We ran PBE on HfNbO₈Zr₂ in Pmm2, No. 25 (+3.6% (001) biaxial strain, out-of-plane dimension fixed) (remark: doubtful: the average over energy may be far from the value at the Fermi level itself, and can even change the other way) and found that its electronic DOS in a window of about ±0.4 eV centered on the Fermi energy is 0.253 states/eV per atom.
We ran PBE on Cu2CoSiTe4 in I-42m (remark: not the ground state) and found that its E_form is -0.02 eV/atom.
When Al₂CoCu in P4/mmm, No. 123 is calculated with SevenNet-l3i5 (machine-learned potential) (remark: doubtful: it relaxed to a cell whose proportions differ from the given one's by over 8%), the K0 is 152 GPa.
When Al₂GaSb₃ in Imm2, No. 44 (uniaxial [010] strain of +1.5%) is calculated with PBEsol (remark: without LO-TO splitting), the highest Γ-point phonon frequency is 310 cm⁻¹.
When SSeSn₂ in P2₁/m, No. 11 is calculated with LDA (VWN), the CBM effective mass is 0.19 m_0.
When Ag₄CuNiSn₂ in Pm, No. 6 (-1.2% (001) biaxial strain) is calculated with MACE-MPA-0 (machine-learned potential), the E_strained − E_unstrained is 1.264 meV per atom and the ⟨σ∥⟩ (tension positive) is -0.926 GPa.
When Ga3AlO6 in R3 (-1% biaxial strain in the (0001) plane) is calculated with PBE, the E_strained − E_unstrained is 3.137 meV per atom and the ⟨σ∥⟩ (tension positive) is -4.864 GPa.
When AlN₈Y₇ in Cm, No. 8 is calculated with MACE-MPA-0+D3(BJ) (machine-learned potential), the average volume per atom is 16.1 A^3/atom.
When NaAuF₄ (sodium tetrafluoroaurate) in I4/mcm, No. 140 (+1% (110) biaxial strain) is calculated with PBE, the strain perpendicular to the (110) plane is -0.537 %.
We ran LDA on ZnSiN₂ (zinc silicon nitride) in P2₁/c, No. 14 (remark: doubtful) and found that its harmonic average of the effective mass of holes over crystal directions is 2.128 m_0.
We ran GW (G0W0 from PBE) on YAlO₃ (yttrium orthoaluminate) in R3̄c, No. 167 (uniaxial [0001] strain of -3.6%) and found that its calculated minimum direct energy gap is 6.873 eV.
We ran PBE on MgO₂Zn in Cm, No. 8 and found that its mass density is 5.101 g/cm3, its mean distance to the closest neighbouring atom is 2.134 Å, its lattice parameter a is 13.21 Å, its lattice parameter b is 3.042 Å, its unit cell dimension c is 6.075 Å and its conventional unit cell angle β is 103.3 degrees.
When AsB₂Ga₂N₃ in Pmm2, No. 25 is calculated with rev-vdW-DF2, the lattice parameter a is 3.083 Å, the lattice parameter b is 6.769 Å, the unit cell dimension c is 5.407 Å, the mass density is 4.091 g/cm3, the mean distance to the closest neighbouring atom is 1.719 Å and the shortest N–X distance (X in the first shell) is 1.481 Å.
When Rb2OsBr6 in Fm-3m is calculated with r2SCAN, the electronic DOS in a window of about ±0.2 eV centered on the Fermi energy is 0.608 states/eV per atom, the spin polarization around the Fermi energy is -100 % and the maximum local spin moment is 1.256 μ_B.
When In₂N₅Sc₃ in C2/m, No. 12 (uniaxial [001] strain of +0.5%) is calculated with MACE-MPA-0 (machine-learned potential), the average volume per atom is 12.1 A^3/atom.
When CuMgS2 in P-6m2 is calculated with PBE, the average volume per atom is 20.5 A^3/atom.
We ran PBE on Co₂NiSi₆ in I4/mmm, No. 139 (uniaxial [100] strain of -1%) and found that its electronic DOS in a window of about ±0.2 eV centered on the Fermi energy is 0.255 states/eV per atom, its E_strained − E_unstrained is 0.866 meV per atom and its σ_uniaxial (tensile > 0) is -2.039 GPa.
When a two-dimensional structure of CdF₂ (cadmium fluoride) (uniaxial strain of +0.8% parallel to the shortest primitive vector) is calculated with PBE (remark: doubtful), the harmonic average of the effective mass of holes over crystal directions is 1.885 m_0.
We ran r2SCAN on AlCo₈Nb₃ in R3m, No. 160 (remark: doubtful: it includes the strain energy of another functional's geometry) and found that its E_form is -0.12 eV/atom.
When β-Si3N4 in P63/m (+3.6% uniaxial strain along [11-20]) is calculated with r2SCAN, the calculated E_gap is 4.94 eV. Experiment gives unstrained Si3N4 (amorphous) a band gap of 5.0 eV (approximate value).
When Hg₂Na in Fd3̄m, No. 227 (P = 2.5 GPa) is calculated with r2SCAN (remark: doubtful), the electronic DOS in a window of about ±0.2 eV centered on the Fermi energy is 0.360 states/eV per atom.
We ran PET-OMAD-S+D3(BJ) (machine-learned potential) on Cd₂I₆Zn in P3̄m1, No. 164 and found that its E_form is -0.85 eV/atom.
We ran PW91 on L12 AuCu3 in Pm-3m (at 12 GPa) and found that its average volume per atom is 12.7 A^3/atom. Experiment gives AuCu3 (Pm-3m) at ambient pressure a volume of 13.08 Å³/atom (diffraction).
We ran SCAN on Al₃As₂Sb in P3m1, No. 156 (remark: without LO-TO splitting) and found that its highest Γ-point phonon frequency is 382 cm⁻¹.
When GeSi₂ in P3̄m1, No. 164 (+3.6% (0001) biaxial strain, out-of-plane dimension fixed) is calculated with Tersoff (force field), the softest optical mode frequency at q = 0 (negative if unstable) is 107.1 cm⁻¹.
When IPdPtSb in P3m1, No. 156 is calculated with SevenNet-0 (machine-learned potential), the E_form is -0.26 eV/atom.
We ran r2SCAN on CN₇Ta₈ in Pm, No. 6 (uniaxial [100] strain of -1.5%) and found that its electronic DOS in a window of about ±0.4 eV centered on the Fermi energy is 0.235 states/eV per atom, its E_strained − E_unstrained is 2.600 meV per atom and its σ_uniaxial (tensile > 0) is -4.097 GPa.
We ran GFN1-xTB (tight binding) on Co₂Ni₃Si₁₀ in I4/mmm, No. 139 (-1.5% (001) biaxial strain) and found that its average volume per atom is 14.3 A^3/atom.
When a two-dimensional structure of S₂Se₂SnZr is calculated with HSE03, the IP is 6.61 eV.
We ran PBEsol on CdZn3S4 in P-43m and found that its G_VRH is 28.67 GPa, its E_VRH is 76.15 GPa, its elastic constant C11 is 97.01 GPa, its elastic constant C12 is 62.18 GPa and its elastic constant C44 is 40.05 GPa.
When a two-dimensional structure of HfSeTe (under an in-plane biaxial strain of +6%) is calculated with PW91 (remark: without LO-TO splitting), the highest Γ-point phonon frequency is 174 cm⁻¹.
We ran PBE+U on Cu₂F₈MnZr in I4̄, No. 82 and found that its maximum local spin moment is 4.700 μ_B.